DFT results

Compound  Space group  System  Method  Remark  Theoretical energy gap [eV]  experiment
GaAl$_3$As$_3$Bi  R3m, No. 160  (11$\bar{2}$0) facet, 6.2 Å thick film  r²SCAN  -  0.28  -
ZnI$_2$O$_6$  P3, No. 143  two-dimensional (2D) nanosheet, 1-layer slab  PBE+D3(BJ)  doubtful  3.58  bulk ZnI2O6 (P21): band gap = 3.9 eV (powder, optical absorption edge)